Calculated properties

Calculations on FeAu2Ni (P4/mmm) with GGA-PBE (remark: not the ground state) yield a ρ_calc of 14.19 g/cm³, an average nearest-neighbor distance ⟨dNN⟩ of 2.722 Å, a cell parameter a of 4.037 Å, a c of 3.653 Å and an average distance from the Au site to its 12 nearest neighbors of 2.766 Å.
With GGA-PBEsol, we obtain for LaRu3GeSi (P6/mmm) a ρ_calc of 8.985 g/cm³, an average nearest-neighbor distance ⟨dNN⟩ of 2.559 Å, a cell parameter a of 5.610 Å and a c of 7.362 Å.
Calculations on BiNbTe2 (P-3m1) with GGA-PBE yield a ρ_calc of 8.235 g/cm³, an average nearest-neighbor distance ⟨dNN⟩ of 2.995 Å, a cell parameter a of 3.579 Å, a c of 10.13 Å and an average distance from the Bi site to its 6 nearest neighbors of 3.579 Å.
When TeO2 (P42/mnm) is measured, a = 4.799, c = 3.778 Å (diffraction). When TeO2 (tetragonal 422, P41212) is measured, the density is 5990 kg/m³. With GGA-PBEsol, we obtain for rutile-type tellurium dioxide a ρ_calc of 6.140 g/cm³, an average nearest-neighbor distance ⟨dNN⟩ of 2.156 Å, a cell parameter a of 5.048 Å, a c of 3.388 Å and an average distance from the Te site to its 6 nearest neighbors of 2.189 Å.
With GGA-PBE, we obtain for AsFe2SbO6 (R3m) (remark: not the ground state) a ρ_calc of 4.800 g/cm³, an average nearest-neighbor distance ⟨dNN⟩ of 1.892 Å, a cell parameter a of 5.674 Å, a c of 15.05 Å and an average distance from the Fe site to its 6 nearest neighbors of 2.115 Å.
With GGA-PBEsol, we obtain for Pt2AgCu3 (Pm) a ρ_calc of 14.02 g/cm³, an average nearest-neighbor distance ⟨dNN⟩ of 2.589 Å, a cell parameter a of 4.658 Å, a lattice parameter b of 2.704 Å, a c of 6.475 Å and a conventional unit-cell parameter β of 90.71 °.
Calculations on PdMn (P-3m1) with GGA-PBEsol (remark: doubtful) yield a ρ_calc of 10.74 g/cm³, an average nearest-neighbor distance ⟨dNN⟩ of 2.458 Å, a cell parameter a of 2.628 Å, a c of 8.349 Å and an average distance from the Mn site to its 12 nearest neighbors of 2.543 Å.
Measurements on unstrained GaSb (F-43m) find a density of 5.6137 g/cm³ (single crystal, 298 K). With GGA-PBEsol, we obtain for zinc-blende GaSb (F-43m) (+1% biaxial strain in the (001) plane) a ρ_calc of 5.511 g/cm³, an average nearest-neighbor distance ⟨dNN⟩ of 2.656 Å, a shortest bond length from Sb to its first coordination sphere of 2.656 Å, a largest Sb–ligand distance in the first coordination shell of 2.656 Å and an out-of-plane strain normal to (001) of -0.902 %.
When WN (phase not stated) is measured, the density is 15.94 g/cm³. Calculations on tungsten mononitride (F-43m) with r²SCAN yield a ρ_calc of 13.09 g/cm³, an average nearest-neighbor distance ⟨dNN⟩ of 2.012 Å, a cell parameter a of 4.647 Å and a shortest W nearest-neighbor distance of 2.012 Å.
With r2SCAN+rVV10, we obtain for Pb4As2S5Te2 (R-3m) a ρ_calc of 6.841 g/cm³, an average nearest-neighbor distance ⟨dNN⟩ of 2.880 Å, a cell parameter a of 4.076 Å, a c of 70.55 Å and an average distance from the As site to its 6 nearest neighbors of 2.813 Å.
In experiments on BN (P63/mmc), the density is 2.27 g/cm³ (hexagonal, theoretical density) and a = 2.51, c = 6.7 Å (hexagonal (B12)). With rev-vdW-DF2, we obtain for h-boron nitride (P63/mmc) a ρ_calc of 2.307 g/cm³, an average nearest-neighbor distance ⟨dNN⟩ of 1.449 Å, a cell parameter a of 2.510 Å, a c of 6.547 Å and a shortest B nearest-neighbor distance of 1.449 Å.
With GGA-PBEsol, we obtain for Cu2GaScO4 (P-3m1) a ρ_calc of 5.383 g/cm³, an average nearest-neighbor distance ⟨dNN⟩ of 1.884 Å, a cell parameter a of 3.092 Å, a c of 11.39 Å and an average distance from the Sc site to its 6 nearest neighbors of 2.079 Å.
With r²SCAN, we obtain for PbSb (P6/mmm) a ρ_calc of 8.955 g/cm³, an average nearest-neighbor distance ⟨dNN⟩ of 3.207 Å, a cell parameter a of 3.314 Å, a c of 6.413 Å and an average distance from the Pb site to its 8 nearest neighbors of 3.287 Å.
Calculations on iodine trifluoride (Cmc21) with rev-vdW-DF2 yield a ρ_calc of 4.285 g/cm³, an average nearest-neighbor distance ⟨dNN⟩ of 2.016 Å, a c of 6.847 Å and an average distance from the I site to its 2 nearest neighbors of 1.949 Å.
Calculations on HfSnO4 (P21/c) with r²SCAN yield a ρ_calc of 8.128 g/cm³, an average nearest-neighbor distance ⟨dNN⟩ of 2.064 Å, a cell parameter a of 5.777 Å, a lattice parameter b of 4.790 Å, a c of 5.763 Å and a conventional unit-cell parameter β of 112.2 °.
With GGA-PBEsol, we obtain for In2NAs (P-4m2) a ρ_calc of 6.254 g/cm³, an average nearest-neighbor distance ⟨dNN⟩ of 2.324 Å, a cell parameter a of 3.904 Å, a c of 5.549 Å and an average distance from the N site to its 4 nearest neighbors of 2.243 Å.
With GGA-PBE, we obtain for In2GaAlAs4 (Fmm2) a ρ_calc of 4.915 g/cm³, an average nearest-neighbor distance ⟨dNN⟩ of 2.533 Å, a cell parameter a of 8.423 Å, a lattice parameter b of 16.88 Å and a c of 11.90 Å.
With GGA-PBEsol, we obtain for Hf2SnO6 (P-3m1) a ρ_calc of 9.854 g/cm³, an average nearest-neighbor distance ⟨dNN⟩ of 2.172 Å, a cell parameter a of 3.529 Å, a c of 8.931 Å and an average distance from the Sn site to its 8 nearest neighbors of 2.200 Å.
With GGA-PBEsol, we obtain for NaTaSe3 (R3c) a ρ_calc of 6.151 g/cm³, an average nearest-neighbor distance ⟨dNN⟩ of 2.529 Å, a cell parameter a of 6.957 Å, a c of 17.03 Å and an average distance from the Se site to its 2 nearest neighbors of 2.561 Å.
In experiments on AuCu (P4/mmm), a = 2.8, c = 3.67 Å (X-ray diffraction). In experiments on AuCu (tetra-auricupride, P4/mmm), the density is 15.03 g/cm³. With GGA-PBE, we obtain for L10 AuCu (P4/mmm) a ρ_calc of 14.42 g/cm³, an average nearest-neighbor distance ⟨dNN⟩ of 2.717 Å, a cell parameter a of 2.900 Å, a c of 3.566 Å and a shortest Au nearest-neighbor distance of 2.717 Å.
In experiments on Ba2ZnAs2 (Ibam), a = 6.878, b = 13.399, c = 6.541 Å (200 K, diffraction, on the paper's own axes). With GGA-PBEsol, we obtain for Ba2ZnAs2 (Ibam) a ρ_calc of 5.495 g/cm³, an average nearest-neighbor distance ⟨dNN⟩ of 2.829 Å, a cell parameter a of 6.823 Å, a lattice parameter b of 13.35 Å, a c of 6.502 Å and an average distance from the As site to its 2 nearest neighbors of 2.574 Å.
Measurements on CaPd2 (Fd-3m) find a = 7.665 Å (C15 Cu2Mg type). Calculations on C15 CaPd2 (Fd-3m) with r²SCAN yield a ρ_calc of 7.417 g/cm³, an average nearest-neighbor distance ⟨dNN⟩ of 2.872 Å, a cell parameter a of 7.680 Å and an average distance from the Pd site to its 6 nearest neighbors of 2.715 Å.
With GGA-PBEsol, we obtain for Mg2SnSiN4 (I-42m) a ρ_calc of 4.316 g/cm³ and an average nearest-neighbor distance ⟨dNN⟩ of 1.884 Å.
Calculations on Sr3Zr2TiO9 (Cmmm) with GGA-PBEsol yield a ρ_calc of 5.284 g/cm³, an average nearest-neighbor distance ⟨dNN⟩ of 2.118 Å, a cell parameter a of 5.727 Å, a lattice parameter b of 17.28 Å, a c of 4.047 Å and a d_avg (Sr site to first-shell neighbours) of 2.693 Å.